First-principles data

DFT (LDA) predicts that orthorhombic magnesium silicon nitride (#33) (biaxially strained by +1.5% in the (100) plane) has a computed direct gap E$_{g}$,dir of 4.558 eV. Experiment gives MgSiN2 (Pna21) a smallest direct gap of 6.35 eV (film, optical transmittance).

hybrid DFT (HSE06) gives monoclinic AlBN$_{2}$ (#7) (uniaxial [001] strain of +0.5%) a computed direct gap E$_{g}$,dir of 4.463 eV.

hybrid DFT (HSE06) gives trigonal LiHgBiF$_{6}$ (#143) a computed direct gap E$_{g}$,dir of 5.497 eV.

hybrid DFT (HSE06) gives rhombohedral Mg$_{2}$Zn$_{3}$SSe$_{4}$ (#160) (ε$_{biax}$ = +1.6% in the (10$\bar{1}$0) plane, all other strains zero) a computed direct gap E$_{g}$,dir of 2.449 eV, a strain energy per atom of 5.010 meV per atom and a mean in-plane stress σ$_{∥}$ (positive = tensile) of 2.044 GPa.